First-principles data

| formula | symmetry | case | observed | method | remark | result |
|---|---|---|---|---|---|---|
| KClF2 | R-3m, rhombohedral | - | - | PBEsol | - | V/N 23 Å³/atom |
| Sr2ScNbO6 | Fm-3m, cubic | - | - | HSE06 | - | V/N 13 Å³/atom |
| Zr8Pd | I4/mmm, tetragonal | - | - | r2SCAN | - | calculated density 7.072 g/cm3; mean distance to the closest neighbouring atom 3.002 Å; lattice parameter a 10.90 Å; unit-cell parameter c 3.306 Å; d_avg (Zr site to first-shell neighbours) 3.199 Å |
| SnGeSi6 | P-42m, tetragonal | - | - | r²SCANh | - | calculated direct band gap 0.738 eV |
| TaNbB4 | Pmmm, orthorhombic | 1/1 SL | - | PBEsol | - | ρ(300 K) 10 micro-ohm cm |
| VSe | P6_3/mmc, hexagonal | - | - | PBEsol | not the ground state | DOS within ~0.2 eV of EF 0.964 states/eV per atom; ⟨vF⟩ 2.248 10⁵ m/s; spin polarization around the Fermi energy 43.17 %; maximum site-projected spin moment 1.816 μ_B |
| TlPbGaF6 | P3, trigonal | - | - | PBEsol | - | direction-averaged hole mass mh (harmonic mean) 1.599 m₀; G_VRH 10.31 GPa; Hill-averaged Young's modulus 24.56 GPa; C11 42.60 GPa; C12 20.28 GPa; C13 3.94 GPa |
| PtSe | R3m, rhombohedral | - | - | PET-OMAD-S (machine-learned potential) | - | min. optical phonon freq. at Γ (imag. as negative) 76.70 cm⁻¹ |
| CuNbVO6 | P1, triclinic | - | - | SevenNet-l3i5 (machine-learned potential) | - | V/N 14 Å³/atom |
| Ga2SbS4 | I4/m, tetragonal | - | - | LAK | doubtful: it includes the strain energy of another functional's geometry | E_f -0.6 eV per atom |
| PbO2 | Pnnm, orthorhombic | under 4.5 GPa | PbO2 (P42/mnm) at ambient pressure: volume 13.88 Å³/atom (diffraction) | r²SCAN0 | doubtful | V/N 13 Å³/atom |
| MgCdZn5S7 | R3m, rhombohedral | - | - | MACE-MPA-0 (machine-learned potential) | - | V/N 21 Å³/atom |